cubic cesium germanium triiodide; PBE; calculated band gap 0.4 eV [experimental value: CsGeI3 (R3m): band gap 1.51 eV (20 K, band-edge photoluminescence peak)]
Fe5Ni in Cmmm, -1.5% biaxial strain in the (001) plane; EAM (force field); energy relative to the unstrained cell 6.212 meV/atom; mean in-plane stress, positive in tension -5.980 GPa